DFT results

tetragonal HfSe<sub>4</sub> [P4/mcc] by r2SCAN+SOC → average volume per atom 24.9 Å³ per atom
triclinic Y<sub>4</sub>Hf<sub>3</sub>O<sub>12</sub> [P-1] by r²SCAN → average volume per atom 13.1 Å³ per atom
cubic GeTe by r2SCAN+rVV10 → average volume per atom 26.3 Å³ per atom [expt.: volume = 27.27 Å³/atom (diffraction)]
La2Fe2CSi2 [C2/m] by HISS → average volume per atom 17.3 Å³ per atom
monoclinic LaSe<sub>2</sub> [P2<sub>1</sub>/c] by GGA-PBEsol → average volume per atom 25.0 Å³ per atom
cubic Rb<sub>2</sub>NbI<sub>6</sub> [Fm-3m] by DFT-LDA → average volume per atom 36.9 Å³ per atom
tetragonal IrAl<sub>3</sub> [P4<sub>2</sub>/mnm] by r²SCAN → average volume per atom 17.1 Å³ per atom
orthorhombic NbPtGe [Pnma] by r²SCAN → average volume per atom 16.0 Å³ per atom
orthorhombic Ba<sub>3</sub>InGaSn<sub>2</sub> [Imm2] by GGA-PBEsol → average volume per atom 35.3 Å³ per atom
layered LiRhO2 [R-3m] by MACE-MPA-0 (machine-learned potential) → average volume per atom 9.8 Å³ per atom
orthorhombic Pd<sub>3</sub>CuZn [Cmcm] by GGA-PBEsol → average volume per atom 13.6 Å³ per atom
KBa2SbO [C2/m] by SevenNet-l3i5 (machine-learned potential) → average volume per atom 31.6 Å³ per atom